Calculated properties

compound, symmetry, system, theory, remark, result, lab value
Mg5CdZn2O8, P4/mmm, at 2.5 GPa, GW (G₀W₀@r2SCAN), -, computed energy gap 2.7 eV, -
ordered Mg₀.₂₅Cd₀.₇₅, I4/mmm, -, HSE06, -, volume 22 Å3/atom, Mg0.25Cd0.75 (P63/mmc): volume 21.22 Å³/atom (diffraction)
Nb₃Se₂, R3̄m, -, PBEsol, -, density of states within about 0.2 eV of the Fermi energy 0.844 states/eV per atom, -
Li₂AgBiF₆, R3, -, PBEsol, -, formation energy from the elements -2.3 eV per atom, -
zirconium monogermanide (ZrGe), Fm3̄m, -, PBEsol, -, e-ph coupling constant 0.206; electron mean free path (EMFP) at 300 K 12.19 nm, -
Bi₂SnSe₅, P1, -, rVV10, -, electron effective mass 0.49 mₑ, -
ilmenite sodium metaniobate, -, -, r2SCAN+D3(BJ), -, lowest zone-center optical phonon frequency (negative if imaginary) 167.9 1/cm; ε∞ (isotropic average) 3.773; n∞ (orientational average) 1.942; birefringence (ne − no) -0.385, -
Mg₂GaGe, C2, -, LDA, -, density of states within about 0.4 eV of the Fermi energy 0.218 states/eV per atom, -
MoP, Cmcm, on the lattice of CrP, HSE06, without LO-TO splitting, highest optical phonon frequency at Γ 631 1/cm, "unstrained MoP (P-6m2): highest zone-centre phonon 409 cm⁻¹ (single crystal, Raman at room temperature)"
NaAgCdSnS4, I-4, on the lattice of NaAgZnSnS4, r²SCAN, -, average distance from each atom to its closest neighbor 2.444 Å; avg. NN distance at the Cd site (4 neighbors) 2.499 Å, -
Hg₃Zn₃Se₄Te₂, Cm, -, PET-OMat-S+D3(BJ) (machine-learned potential), -, volume 28 Å3/atom, -
Y₂ZnGe₃, P6̄m2, -, PBEsol, -, θD^el 335.2 K, -
ordered K₀.₅Na₀.₅ZnSb, P3̄m1, -, DD-PBE0, -, computed energy gap 1.0 eV, -
Ca₂OTe, I4̄2d, -, HSE06, -, computed energy gap 3.1 eV, -
Mg5Zr3, I4/mmm, -, PBEsol, -, density of states within about 0.2 eV of the Fermi energy 1.067 states/eV per atom, -
Mg6Ga2N, Fm-3m, -, PET-OMat-S (machine-learned potential), -, compression modulus 52 GPa, -
V4ZnSnC2, P-6m2, -, PBEsol, -, density of states within about 0.2 eV of the Fermi energy 0.651 states/eV per atom; GH 105.7 GPa; Hill Young's modulus EH 262.6 GPa; c11 321.0 GPa; c12 99.75 GPa; c13 101.9 GPa, -
Al₅N₄Sb, R3m, -, PET-MAD-S 1.6 (machine-learned potential), -, volume 13 Å3/atom, -
Ru₃Al₅, I4mm, -, PBEsol+DMFT, -, largest long-lived d-shell local moment in the paramagnetic state 0.108 μB; largest instantaneous d-shell magnetic moment 1.459 μB; mass enhancement m*/m 1.119, -
Ga₂AlPAs₂, P3m1, -, HSE06, -, computed energy gap 1.9 eV, -
CAS2 (CaAl₂Si₂O₈), P3̄, -, rigid-ion Morse (force field), -, compression modulus 112 GPa, "CaAl2Si2O8 (anorthite, P-1): bulk modulus 84.2 GPa (298 K, adiabatic, Voigt-Reuss-Hill average)"
CsLaMo₂O₈, P3̄m1, -, r²SCAN, without LO-TO splitting, highest optical phonon frequency at Γ 961 1/cm, -
LaCo2Ga2B, P4/mmm, -, PBEsol+DMFT, -, largest long-lived d-shell local moment in the paramagnetic state 0.374 μB; largest instantaneous d-shell magnetic moment 1.444 μB; mass enhancement m*/m 1.541, -
Cd₃Zn₃S₂Se₄, P3m1, uniaxially strained by -0.8% along [11̄00], PBEsol, -, lowest zone-center optical phonon frequency (negative if imaginary) 24.45 1/cm, -
scandium sesquitelluride (Sc₂Te₃), Immm, -, HSE06, -, computed Eg (direct) 1.387 eV, -
Li₄HgN₂, R3̄m, -, r2SCAN+D3(BJ), -, formation energy from the elements -0.4 eV per atom, -
MnCrAl, P4/nmm, -, r²SCAN, -, c33 318.6 GPa; c44 150.1 GPa; Poisson's ratio νH in the Hill approximation 0.234; longitudinal sound velocity vl (polycrystalline) 7.900 km s⁻¹; polycrystalline transverse sound velocity 4.655 km s⁻¹; θD^el 674.1 K, -
Mg₆AuZn, I4/mmm, -, PET-OMat-S (machine-learned potential), -, GH 20.52 GPa; Hill Young's modulus EH 53.10 GPa; c11 83.95 GPa; c12 15.16 GPa; c13 37.28 GPa; c33 45.38 GPa, -
B1 burnt lime, -, -, r2SCAN+D4, -, ε∞ (isotropic average) 3.525; n∞ (orientational average) 1.878; birefringence (ne − no) 0.000, "electronic permittivity 3.28 (NaCl type), refractive index 1.837 (at 600 nm)"
ordered Sr₂Si₀.₅Ge₀.₅O₄, F222, -, r²SCAN, -, theoretical density 4.411 g cm⁻³; average distance from each atom to its closest neighbor 1.926 Å; lattice parameter a 6.496 Å; length of lattice vector b 10.32 Å; c-axis length 13.01 Å; average nearest-neighbor distance around Ge (CN = 4) 1.761 Å, -
SnPbGe2CSi3, Pm, -, PBEsol, -, compression modulus 67 GPa, -
D022 WNi₃, -, -, HSE06, -, c13 210.7 GPa; c33 387.6 GPa; c44 153.8 GPa; Poisson's ratio νH in the Hill approximation 0.330; longitudinal sound velocity vl (polycrystalline) 5.654 km s⁻¹; polycrystalline transverse sound velocity 2.846 km s⁻¹, -